Simulation summary

- Ca18Ac9P8NBr36 (P3m1): r²SCAN total magnetic moment per atom 0.0 μB/atom
- Ni2BeSi (Fm-3m): r²SCAN K_0 218 GPa
- MgBe2Te2Se (P3m1), As on Te's site: r2SCAN+rVV10, against HSE06's band edges acceptor level position above E_v 0.61 eV, distance of the deepest charge transition level from the closer band edge 0.61 eV
- La2ThScNi4 (Pmm2): r²SCAN formation enthalpy -0.3 eV/atom
- Pt3Te (R-3): r2SCAN+D4 crystal density 14.57 g cm⁻³, density of states at the Fermi level 0.716 per eV per atom
- InSbSe3 (P21/m): r2SCAN+rVV10 total magnetic moment per atom 0.0 μB/atom
- CsThCuPo3 (Cmcm): r2SCAN+rVV10 shear elastic modulus 13 GPa, Young's modulus (Y) 33 GPa
- 1T'-TaTe2 (C2/m): r2SCAN+rVV10 calculated band gap 0.0 eV [observed: band gap = 0 eV (metallic, no gap)]
- Be3TeSe2 (Cmc21): r2SCAN+rVV10, without spin-orbit coupling, at 300 K electron DOS mass 0.69 m_0, hole DOS mass 0.88 m_0
- Cr2B9P13 (P3m1): r²SCAN formation enthalpy -0.4 eV/atom
- Ag2CuNbTe4 (P-42m), neutral Va_Cu: r2SCAN+rVV10 change in total cell magnetization due to one vacancy 0.00 μ_B
- Pd5Au4Al (Cmmm), (010) surface plane: PBEsol surface energy 1.2 J/m²
- ZnGa2SnN4 (I-4), H_i: r²SCAN (remark: may include the filling of a band) binding energy of a single interstitial H atom -1.44 eV
- Lu2Sc3O7 (C2/m), (20-3) surface plane: r²SCAN vacuum work function 3.3 eV
- Ni23RuO24 (P-3m1): r2SCAN+U total magnetic moment per atom 0.0 μB/atom
- (H2S)(As4S4) (P-1), NM calculation: r2SCAN+rVV10 average volume per atom 23 Å3/atom
- V7(BO3)8 (R-3): r2SCAN+U total magnetic moment per atom 0.3 μB/atom
- LiCa3ErO5 (C2): r²SCAN formation enthalpy -3.2 eV/atom
- TiFeGe (Pnma), elements: metals: r²SCAN formation energy of the most stable exchange antisite pair 1.74 eV
- Ti3TaSi4 (Pm): r²SCAN total magnetic moment per atom 0.0 μB/atom
- SrCaBe3O5 (P3): r2SCAN+rVV10 average volume per atom 12 Å3/atom
- Y7AlW8O32 (Fmm2): r2SCAN+U (remark: the magnetic order is undecided) maximum magnetic moment on an individual atom 0.44 μ_B, magnetic polarization J 0.16 T, ferromagnetic stabilization energy relative to the lowest competing magnetic order 0.0 meV per magnetic atom
- Al3RuO6 (C2): HSE06 formation enthalpy -2.6 eV/atom
- rubidium dichromate (C2/c), start: r²SCAN: GW (G₀W₀@r2SCAN) calculated band gap 5.7 eV